{"formula": "Pb2CO2", "sg": "I-4m2, tetragonal", "xc": "PBE+D3(BJ)", "mean atomic volume [Å^3/atom]": 16.4}
{"formula": "calcite-type CoCO3", "case": "FM spin arrangement", "xc": "PBE", "mean atomic volume [Å^3/atom]": 9.5, "experiment": "CoCO3 (R-3c): volume = 9.37 Å³/atom (diffraction)"}
{"formula": "BaEuTi2O6", "sg": "P4/mmm, tetragonal", "xc": "PBEsol", "mean atomic volume [Å^3/atom]": 12.1}
{"formula": "CaCuH3", "sg": "Pm-3m, cubic", "xc": "PBE", "mean atomic volume [Å^3/atom]": 9.5}
{"formula": "ZrTiSi2", "sg": "Pmc21, orthorhombic", "xc": "SevenNet-l3i5 (machine-learned potential)", "mean atomic volume [Å^3/atom]": 16.6}
{"formula": "TaSi5C3Ge3", "sg": "Cm, monoclinic", "xc": "GFN1-xTB (tight binding)", "mean atomic volume [Å^3/atom]": 15.9}
{"formula": "wurtzite SiGe", "sg": "P63mc, hexagonal", "xc": "optB86b-vdW", "mean atomic volume [Å^3/atom]": 21.9}
{"formula": "In2YAlN4", "sg": "Cm, monoclinic", "xc": "PET-MAD-S 1.6 (machine-learned potential)", "mean atomic volume [Å^3/atom]": 14.7}
{"formula": "Sn2Si3Ge5", "sg": "I-4m2, tetragonal", "case": "(001) plane strained biaxially by -2.4%", "xc": "GFN1-xTB (tight binding)", "mean atomic volume [Å^3/atom]": 24.3}
{"formula": "monoclinic AlNbO4", "case": "(001) plane strained biaxially by -4.5%", "xc": "r2SCAN+rVV10", "mean atomic volume [Å^3/atom]": 11.0}
{"formula": "Ru2Ni2Cu", "sg": "C2/m, monoclinic", "case": "(100) plane strained biaxially by -2.4%", "xc": "PBEsol", "mean atomic volume [Å^3/atom]": 11.6}
{"formula": "PbSn4SeTe4", "sg": "I4/mmm, tetragonal", "case": "(001) plane strained biaxially by +2%", "xc": "PBEsol", "mean atomic volume [Å^3/atom]": 31.7}
{"formula": "LiCuSb", "sg": "P63mc, hexagonal", "xc": "PW91", "mean atomic volume [Å^3/atom]": 18.3}
{"formula": "Hg2SeTe", "sg": "R3m, rhombohedral", "xc": "PBEsol", "mean atomic volume [Å^3/atom]": 31.8}
{"formula": "PbSnSb2", "sg": "R3m", "xc": "PET-OMAD-S+D3(BJ) (machine-learned potential)", "mean atomic volume [Å^3/atom]": 37.8}
{"formula": "Ga3AlAs4", "sg": "P-4m2", "xc": "r2SCAN", "mean atomic volume [Å^3/atom]": 22.8}
{"formula": "In2GaAlO6", "sg": "P-6m2, hexagonal", "case": "(0001) plane strained biaxially by +3.6%", "xc": "MACE-MPA-0 (machine-learned potential)", "mean atomic volume [Å^3/atom]": 12.1}
{"formula": "Pt3NiSi4", "sg": "Pm", "xc": "PBE", "mean atomic volume [Å^3/atom]": 14.6}
{"formula": "D019 Ti3Sn", "xc": "PBEsol", "mean atomic volume [Å^3/atom]": 17.3}
{"formula": "TaW4C5", "sg": "P-6m2, hexagonal", "case": "(0001) plane strained biaxially by +1.5%", "xc": "SevenNet-l3i5 (machine-learned potential)", "mean atomic volume [Å^3/atom]": 10.9}
{"formula": "HgZnS2", "sg": "P3m1, trigonal", "case": "(0001) plane strained biaxially by -1.2%", "xc": "PBEsol", "mean atomic volume [Å^3/atom]": 21.9}
{"formula": "Ti12In2TlSn", "sg": "P-6m2", "xc": "PBEsol", "mean atomic volume [Å^3/atom]": 17.5}
{"formula": "BiSc2InN4", "sg": "P4/mmm, tetragonal", "case": "(001) plane strained biaxially by +1%", "xc": "PET-OMat-S (machine-learned potential)", "mean atomic volume [Å^3/atom]": 13.6}
{"formula": "gamma-InSe", "sg": "R3m, rhombohedral", "case": "under an applied pressure of 3 GPa", "xc": "PBE+D3(BJ)", "mean atomic volume [Å^3/atom]": 27.0}
{"formula": "Ga3AlN4", "sg": "Pmc21, orthorhombic", "case": "+1.5% axial strain in the [100] direction", "xc": "GFN1-xTB (tight binding)", "mean atomic volume [Å^3/atom]": 12.9}
{"formula": "Ni2PAs", "sg": "P-6m2", "case": "+2% biaxial strain in the (0001) plane", "xc": "PBEsol", "mean atomic volume [Å^3/atom]": 13.3}
{"formula": "SrPbZr2O6", "sg": "P4/mmm, tetragonal", "xc": "vdW-DF-cx", "mean atomic volume [Å^3/atom]": 14.3}
{"formula": "LiNbO3", "sg": "C2/m, monoclinic", "case": "-1.6% axial strain in the [010] direction", "xc": "PBEsol", "mean atomic volume [Å^3/atom]": 11.8, "experiment": "unstrained LiNbO3 (R3c): volume = 10.61 Å³/atom (293 K, diffraction)"}
{"formula": "WAs", "sg": "I41md, tetragonal", "xc": "PBE", "mean atomic volume [Å^3/atom]": 16.5}
{"formula": "WSe3", "sg": "Pm-3m", "xc": "GFN1-xTB (tight binding)", "mean atomic volume [Å^3/atom]": 29.5}
{"formula": "CuAu-type CuInTe2", "case": "under an applied pressure of 2 GPa", "xc": "r2SCAN+D4", "mean atomic volume [Å^3/atom]": 28.9, "experiment": "CuInTe2 (I-42d) at ambient pressure: volume = 29.33 Å³/atom (diffraction)"}
{"formula": "ZrO2", "sg": "P42/nmc, tetragonal", "case": "(001) plane strained biaxially by -1%", "xc": "rigid-ion Morse (force field)", "remark": "doubtful", "mean atomic volume [Å^3/atom]": 10.8, "experiment": "unstrained ZrO2 (P42/nmc): volume = 11.16 Å³/atom (diffraction)"}